First-principles data

PET-OMAD-S (machine-learned potential) gives wurtzite MgO (P63mc) a shear modulus (Hill average) of 41.49 GPa, a Young's modulus (Hill average) of 111.1 GPa, a highest zone-centre vibration of the computed cell of 538.9 cm⁻¹, a Poisson's ratio (Hill average) of 0.339, a longitudinal speed of sound in a polycrystal of 7.778 km/s and a transverse speed of sound in a polycrystal of 3.841 km/s. As measured, MgO (Fm-3m) has a Young's modulus of 303.4 GPa (ceramic) and a longitudinal speed of sound of 9.32 km/s (293 K). As measured, MgO (periclase, Fm-3m) has a shear modulus of 130.3 GPa (298 K, isotropic average) and a transverse speed of sound of 6.01 km/s (298 K, isotropic average from elastic moduli). As measured, MgO (rock salt, Fm-3m) has a Poisson's ratio of 0.185 (300 K, Hill average of single-crystal constants, ultrasonic pulse). PBEsol gives trigonal ordered Ge0.25Si0.75 (P3m1) (-3% biaxial strain in the (0001) plane) a bulk modulus of 106 GPa. PET-MAD-S 1.6 (machine-learned potential) predicts that 2H-CSi (P63mc) (at 5 GPa) has a volume of 10.1 Å³/atom. In experiments on CSi (P63mc) at ambient pressure, the volume is 10.34 Å³/atom (diffraction). PBEsol predicts that hexagonal La2O2S (P-3m1) (at 8 GPa) has a change in volume of -6.220 %. r²SCAN gives tetragonal Pt-Ag-Cu compound PtAgCu2 (I-4m2) a lowest optical phonon at the zone centre (negative if imaginary) of 128.4 cm⁻¹. PET-OMAD-S (machine-learned potential) predicts that hexagonal GeHfN2 (P-6m2) (remark: without LO-TO splitting) has a highest zone-center phonon of 563 cm-1. EAM (force field) gives gamma-AlTi (-1.5% biaxial strain in the (001) plane) a volume of 16.5 Å³/atom. PBEsol predicts that zinc-blende AsGa (F-43m) has an electron effective mass of 0.02 m_e. Measurements on it find an electron mass of 0.067 m_e (bulk).